We ran GLLB-SC on ordered InGa₀.₅Al₀.₅S₃ (P6̄m2) (at p = 2 GPa) and found that its directionally averaged hole effective mass (harmonic mean) is 1.173 m₀. When CoFeGa4O8 (F-43m) (at 9 GPa) is calculated with GGA-PBEsol, the calculated band gap Eg is 0.00 eV. When corundum-type Ti2O3 (R-3c) (+1% biaxial strain in the (10-10) plane) is calculated with GFN1-xTB (tight binding), the density of states N(E) averaged over approximately EF ± 0.2 eV is 1.855 states/eV per atom, the strain energy is 1.730 meV/atom and the mean biaxial stress (tension positive) is 2.106 GPa. When potassium tetrasilicate (P1̄) (under uniaxial strain of -0.8% in the [100] direction) is calculated with GGA-PBEsol, the volume is 15.9 Å3/atom. Experiment gives unstrained K2Si4O9 (P63/m) a volume of 12.00 Å³/atom (diffraction). When ZnGeN2 (R3m) is calculated with GGA-PBE (remark: doubtful: it includes the strain energy of another functional's geometry), the formation energy is -0.12 eV/atom. We ran GGA-PBEsol on Ag2PdSn (P4/nmm) and found that its density of states N(E) averaged over approximately EF ± 0.2 eV is 0.362 states/eV per atom. We ran GGA-PBEsol on Fe₂Si₃ (P4̄c2) (under uniaxial strain of +0.75% in the [100] direction) and found that its strain energy is 0.306 meV/atom and its uniaxial tensile stress (negative in compression) is 1.159 GPa. We ran r²SCAN on C40 vanadium disilicide (-1.5% (101̄0) biaxial strain) and found that its volume is 12.2 Å3/atom. In the lab, unstrained VSi2 (P6422) shows a volume of 12.82 Å³/atom (diffraction). We ran GGA-PBEsol on lithium bismuthate (R3̄c) (remark: without LO-TO splitting) and found that its highest Γ-point phonon frequency is 622 cm⁻¹. We ran r²SCAN on zincblende aluminium nitride (under uniaxial strain of -0.75% in the [111] direction) and found that its strain energy is 0.869 meV/atom and its uniaxial tensile stress (negative in compression) is -3.420 GPa. When cubic perovskite barium zirconium oxide (+2.4% (110) biaxial strain) is calculated with TASK, the calculated band gap Eg is 4.07 eV. In the lab, unstrained BaZrO3 (perovskite, Pm-3m) shows a band gap of 5.0 eV (powder, optical spectroscopy). When ordered PdGe₀.₅Si₀.₅ (Pmn2₁) is calculated with r²SCAN, the density of states N(E) averaged over approximately EF ± 0.2 eV is 0.230 states/eV per atom. When Al₃Mn₂Y (P6/mmm) is calculated with LDA (VWN), the calculated band gap Eg is 0.00 eV. When ordered PbS₀.₅Se₀.₅ (P4/mmm) (+1.2% (001) biaxial strain) is calculated with GGA-PBE, the strain component in the direction normal to (001) is -0.300 %. When ordered ReW₀.₅Mo₀.₅O₆ (P4mm) (-0.8% (001) biaxial strain) is calculated with GGA-PBEsol, the volume is 13.2 Å3/atom. We ran LDA on a sheet of GeSb2Se4 (+3.6% biaxial strain in its plane) (remark: doubtful) and found that its WF is 5.40 eV. When PtIr (R3̄m) (+1.5% (101̄0) biaxial strain) is calculated with r²SCAN (remark: without LO-TO splitting), the highest Γ-point phonon frequency is 184 cm⁻¹. When ordered Hg₀.₂₅Zn₀.₇₅S₀.₅Se₀.₅ (P3m1) is calculated with GGA-PBEsol, the volume is 22.3 Å3/atom. When Sn2ZrTiO6 (I4mm) is calculated with MS2 (remark: doubtful: it includes the strain energy of another functional's geometry), the formation energy is -2.49 eV/atom. We ran GGA-PBE on FePd₃ (Pm3̄m) (at the lattice parameters of Ni₃Fe) and found that its elastic tensor component C12 is 530.8 GPa, its elastic tensor component C44 is 259.7 GPa, its maximum local spin moment is 2.870 μB, its Poisson's ratio (Hill) is 0.371, its longitudinal acoustic velocity (polycrystalline average) is 7.588 km/s and its transverse elastic wave velocity in the polycrystal is 3.435 km/s. Experiment gives unstrained FePd3 (Cu3Au type, Pm-3m) an ordered moment of 2.86 μB (for Fe). When TiPbO₂S (P4mm) is calculated with HSE, the calculated lowest direct bandgap is 2.342 eV. When SrHgPBr (Pmm2) is calculated with GGA-PBE, the largest Sr–ligand distance in the first coordination shell is 3.240 angstrom. When AuVOSe (Pmm2) is calculated with GGA-PBEsol, the formation energy is -0.68 eV/atom. We ran WC on Al₂YLaO₆ (I4̄2m) (remark: doubtful) and found that its directionally averaged hole effective mass (harmonic mean) is 1.079 m₀.